1. SrMg2Cd6 (Immm): MACE-MPA-0 (machine-learned potential) average volume per atom 25.2 Å³/atom
2. La2AsN (No. 123), +1.2% uniaxial strain along [110]: HSEsol (remark: doubtful: the gap is so narrow that the bands may be crossed or inverted) calculated min. direct gap 0.087 eV
3. RhPbRbF6 (No. 216), at 6 GPa: r²SCAN electron band mass 1.08 m0
4. NiCuTi4 (No. 123), at 8 GPa: r2SCAN+rVV10 average volume per atom 14.0 Å³/atom
5. NiPtCo3Fe5 (No. 99): LDA magnetization M 1.92 μB/atom
6. GeCu2O4 (No. 15), -1% biaxial strain in the (110) plane: HSE06 calculated min. direct gap 3.877 eV, maximum atom-resolved spin moment 0.739 Bohr magnetons; vs lab value: GeCu2O4 (I41/amd): ordered moment 0.89 μB (for Cu, roughly, at 2 K, by neutron diffraction, on a powder)
7. trigonal Se (P3221): GLLB-SC calculated min. direct gap 1.684 eV; vs lab value: smallest direct gap 1.95 eV (at an unstated temperature)
8. Ga5IrZr (No. 123), -1% biaxial strain in the (001) plane: r²SCAN near-Fermi-level density of states (DOS, window half-width ≈ 0.2 eV) 0.331 states/eV per atom, direction-averaged in-plane stress σip (positive for tension) -1.953 GPa
9. NbVC2 (No. 187), at 5 GPa: r²SCAN cell length a 3.020 Å, unit-cell parameter c 5.027 Å, calculated density 7.021 g/cc, average nearest-neighbor distance 2.120 Å, ⟨dNN⟩ (V site, 6-fold coordination) 2.090 Å
10. Mg2Co3Ga (R-3m): SevenNet-l3i5 (machine-learned potential) average volume per atom 14.0 Å³/atom
11. Al3RhCu2 (No. 123), on the lattice of Ru2RhAl3: LDA near-Fermi-level density of states (DOS, window half-width ≈ 0.2 eV) 0.331 states/eV per atom
12. C5H7N11O6 (No. 2), at 4 GPa: DD-r2SCANH calculated energy gap 4.03 eV
13. SnWTe4 (No. 8): HSE03 near-Fermi-level density of states (DOS, window half-width ≈ 0.2 eV) 0.445 states/eV per atom
14. Mo2SSeTe2 (No. 160): LDA calculated min. direct gap 0.971 eV
15. Zn2HgBe2Se5 (No. 160), -1.5% uniaxial strain along [11-20]: PBEsol calculated energy gap 0.53 eV
16. InSeBr (indium selenobromide) (No. 186): DD-r2SCANH calculated min. direct gap 3.076 eV